First-principles data

| formula | symmetry | system | theory | remark | result | measured |
|---|---|---|---|---|---|---|
| LiGaTaP3 | Ama2 | - | DFT (r2SCAN) | - | density of electronic states g(E) within roughly 0.4 eV on either side of the Fermi level 0.315 states/eV per atom | - |
| antifluorite Be2Si | - | +1% biaxial strain in the (001) plane, other dimensions held | PW91 | - | density of electronic states g(E) within roughly 0.2 eV on either side of the Fermi level 0.135 states/eV per atom | - |
| ZnWO4 (zinc tungsten oxide) | P2/c | +2% biaxial strain in the (100) plane | PBE0@PBE | - | theoretical band-gap energy 5.29 eV | - |
| GaPO4 (gallium(III) phosphate) | I-4 | - | DFT (r2SCAN) | - | Voigt–Reuss–Hill shear modulus 19.92 GPa; isotropic Young's modulus in the Voigt–Reuss–Hill (VRH) scheme 47.65 GPa; c11 59.50 GPa; c12 -9.95 GPa; c13 22.73 GPa | - |
| stishovite (SiO2) | P42/mnm | - | DFT (LDA) | - | theoretical band-gap energy 5.50 eV | optical gap 8.75 eV (single crystal, 290 K, optical absorption threshold) |
| Cu2InScO4 | P-31m | +3% uniaxial strain along [0001] | GLLB-SC | - | average electron effective mass 0.57 m_e | - |
| Sr2MnO4 | I4/mmm | - | DFT (r2SCAN) | - | theoretical band-gap energy 1.25 eV | - |
| NaLaHf2O6 | Pmm2 | - | DFT-PBEsol | - | average electron effective mass 0.72 m_e | - |
| GaCo6InN2 | P4/mmm | - | PET-OMat-S (machine-learned potential) | - | c44 71.92 GPa | - |
| Fe2SbTe | P-6m2 | +1.6% uniaxial strain along [0001] | DFT (r2SCAN) | - | net magnetic moment μ 0.90 μB per atom | - |
| KCsSiF6 | F-43m | +0.75% uniaxial strain along [110] | DFT-PBEsol | - | cell volume per atom 17.4 Å³ per atom | - |
| cubic Laves phase Ir2Y | - | +1% biaxial strain in the (001) plane | DFT-PBEsol | - | density of electronic states g(E) within roughly 0.2 eV on either side of the Fermi level 0.604 states/eV per atom; elastic strain energy 3.189 meV atom⁻¹; average in-plane normal stress (+ tensile, − compressive) 2.902 GPa | - |
| TiS2 (titanium disulphide) | - | 2D sheet | hybrid DFT (HSE06) | - | theoretical band-gap energy 0.73 eV | - |
| Mg6SiSnGe | Imm2 | +1.6% biaxial strain in the (010) plane | PET-OMat-S (machine-learned potential) | - | elastic strain energy 3.362 meV atom⁻¹; average in-plane normal stress (+ tensile, − compressive) 1.442 GPa | - |
| Ru3NbZr2Si3 | Amm2 | - | DFT-PBE | - | density of electronic states g(E) within roughly 0.2 eV on either side of the Fermi level 0.601 states/eV per atom | - |
| Sn3TiS4Se4 | C2/m | +1% biaxial strain in the (010) plane | DFT-PBEsol | - | density of electronic states g(E) within roughly 0.4 eV on either side of the Fermi level 0.308 states/eV per atom; elastic strain energy 1.018 meV atom⁻¹; average in-plane normal stress (+ tensile, − compressive) 0.692 GPa | - |
| Al4InP5 | R3m | - | DFT-PBEsol | - | lowest zone-center optical phonon frequency (negative if imaginary) 52.04 cm-1; direction-averaged optical dielectric constant 8.751; static refractive index n(0) averaged over directions 2.958 | - |
| K2WCl6 | Fm-3m | - | SevenNet-l3i5 (machine-learned potential) | - | polycrystalline longitudinal elastic wave velocity vl 2.288 km/s; isotropic aggregate VS 1.101 km/s; Debye temperature from elastic constants 120.9 K | - |
| cubic TaBiBa2O6 | Fm-3m | - | HSE06@PBE | - | theoretical smallest direct gap 3.850 eV | TaBiBa2O6 (R-3): band gap 3.2 eV (film, 40 nm, optical absorption) |
| macedonite (lead titanium oxide) | - | +1.6% uniaxial strain along [110] | DFT-PBE | doubtful: it relaxed to a cell whose proportions differ from the given one's by over 8%; without LO-TO splitting | ω_max(Γ) 738 cm-1 | unstrained PbTiO3 (tetragonal, P4mm): highest zone-centre phonon 794 cm⁻¹ (single crystal, A1(LO3) mode, Raman) |
| Nb6TaP7 | R-3m | - | PET-MAD-S 1.6 (machine-learned potential) | - | B0 144 GPa | - |
| SnO | - | sheet, +2.4% uniaxial strain along a shortest lattice vector | DFT-PBE | - | ionization potential 5.36 eV | - |
| MoWS4 | R3m | +1% uniaxial strain along [11-20] | GFN1-xTB (tight binding) | doubtful: it relaxed to a cell whose proportions differ from the given one's by over 8% | theoretical smallest direct gap 1.143 eV | unstrained MoWS4 (alloy, P63/mmc): smallest direct gap 1.92 eV (80 K, reflectance) |
| PtSnS2Se2 | - | 2D sheet | DFT (LDA) | doubtful | EA 4.84 eV | - |
| AlIn2As2Sb | Imm2 | +1.2% uniaxial strain along [001] | DFT (LDA) | - | cell volume per atom 27.5 Å³ per atom | - |
| SnSi4Ge5 | R3m | - | GFN1-xTB (tight binding) | without LO-TO splitting | ω_max(Γ) 348 cm-1 | - |
| Cu6Hg3As4S12 | R3 | +0.5% uniaxial strain along [0001] | DFT-PBEsol | - | theoretical smallest direct gap 0.196 eV | - |
| LaCuOSe | P4/nmm | -1% uniaxial strain along [100] | hybrid DFT (HSE06) | - | theoretical band-gap energy 2.67 eV | unstrained LaCuOSe (P4/nmm): band gap 2.8 eV (direct) |
| InTlSSe | P4/mmm | +2.4% biaxial strain in the (100) plane | PW91 | - | cell volume per atom 26.7 Å³ per atom | - |
| NbSnS4 | - | sheet | AM05 | - | E_form -0.61 eV/atom | - |
| CsSb | P63/mmc | - | DFT (LDA) | - | cell volume per atom 65.7 Å³ per atom | CsSb (P212121): volume 46.16 Å³/atom (diffraction) |
| SnPbTe2 | Pmn21 | - | DFT-PBE | - | theoretical band-gap energy 0.32 eV | - |